Simulation summary

- cubic BaIrO3 (Pm-3m): r2SCAN+rVV10 longitudinal speed of sound 5.48 km/s, transverse speed of sound 2.86 km/s, Debye temperature 406 K [experiment: BaIrO3 (3C): Debye temperature = 335 K (calorimetric, low-temperature specific heat)]
- baghdadite (Ca3ZrSi2O9), on the r2SCAN+rVV10 structure: r2SCAN meta-GGA electronic permittivity 3.13
- orthorhombic KV2O4(IO3)3 (Ima2): revPBE+D3 lattice constant a 13.876 Å, lattice constant b 10.330 Å, lattice constant c 7.982 Å [experiment: a = 14.136, b = 10.201, c = 8.064 Å (293 K, diffraction, on the paper's own axes)]
- rock-salt YbSe (Fm-3m): HSE06 hybrid DFT calculated band gap 1.26 eV [experiment: optical gap = 1.5 eV (optical absorption)]
- rhombohedral Sc3CrO6 (R-3): HSE06 hybrid DFT (remark: the highest polar mode's) TO phonon at Γ 643 cm⁻¹
- CrC6O6 (Pnma): optB88-vdW formation energy -0.83 eV per atom
- cubic CaTiO3 (Pm-3m): r2SCANh formation energy -3.41 eV per atom [experiment: CaTiO3 (Pnma): formation enthalpy = -1660.6 kJ/mol (298 K)]
- orthorhombic LuCoC2 (Amm2): r2SCAN+rVV10 spin moment of Co 0.00 μB
- cubic FeCr2O4 (Fd-3m): vdW-DF-cx volume 10.2 Å³ per atom [experiment: volume = 10.50 Å³/atom (diffraction)]
- orthorhombic Cs3Cu2I5 (Pnma): r2SCAN0 volume 43.6 Å³ per atom [experiment: volume = 42.57 Å³/atom (diffraction)]
- tetragonal Na2ZnGe2Se6 (I4/mcm): r2SCANh calculated least direct gap 2.51 eV
- tetragonal Rh2TiSn (I4/mmm): OFR2 volume 15.3 Å³ per atom